| Compound | Space group | Case | Functional | Result | experimental value |
|---|---|---|---|---|---|
| Nb5Ir4Pd | P4/mmm | +2% uniaxial strain along [001], other dimensions held | r2SCAN meta-GGA | density of states within about 0.2 eV of the Fermi level 0.808 states/eV per atom; energy relative to the unstrained cell 7.897 meV/atom; uniaxial stress, positive in tension 8.296 GPa | - |
| BiAlPt2ZrHf | I-4 | - | PET-OMAD-S+D3(BJ) (machine-learned potential) | volume 20.3 Å³/atom | - |
| Rh-Ni compound Rh3Ni7 | C2/m | - | PBEsol+DMFT | largest lasting moment of a d shell in the paramagnet 0.257 μB; largest instantaneous moment of a d shell 1.251 μB; mass enhancement of the quasiparticles 1.748 | - |
| chromium nickel antimonide CrNi6Sb | P4/mmm | -0.8% [110] uniaxial strain | PBEsol+DMFT | largest lasting moment of a d shell in the paramagnet 2.507 μB; largest instantaneous moment of a d shell 3.051 μB | - |
| Er-Zr-Co compound ErZrCo2 | P4/mmm | - | MACE-MPA-0 (machine-learned potential) | volume 17.2 Å³/atom | - |
| MnTeS2 | R-3m | - | PBEsol+DMFT | largest lasting moment of a d shell in the paramagnet 2.341 μB; largest instantaneous moment of a d shell 2.766 μB | - |
| PbZn4S4Te | Imm2 | - | r2SCAN meta-GGA | volume 23.7 Å³/atom | - |
| Ag5Te2Cl | C2/m | - | HSE06 hybrid DFT | mean distance from the Te site to its 5 nearest neighbours 2.759 Å | - |
| defect chalcopyrite Ga2MnSe4 | - | parallel magnetic moments | HSE06 hybrid DFT | calculated band gap 2.33 eV | Ga2MnSe4 (defective chalcopyrite, I-4): band gap 2.67 eV (single crystal, 0 K, temperature-dependent optical absorption) |
| Cr2Te2BrI | Pmm2 | magnetic moments reversed on every other (110) plane | HSE06 hybrid DFT | magnetic moment 0.00 μB/atom | - |
| barium tin hafnium oxide Ba3SnHf2O9 | P4/mmm | 1.5 GPa | r2SCAN meta-GGA | electron effective mass 0.45 m_e | - |
| Al3Se2S | C2/m | C2/m-type ordering | r2SCAN meta-GGA | density 3.929 g/cm³; mean distance to the nearest neighbour 2.626 Å; lattice constant a 6.580 Å; lattice constant b 11.31 Å; lattice constant c 6.515 Å; β of the conventional cell 109.1 ° | - |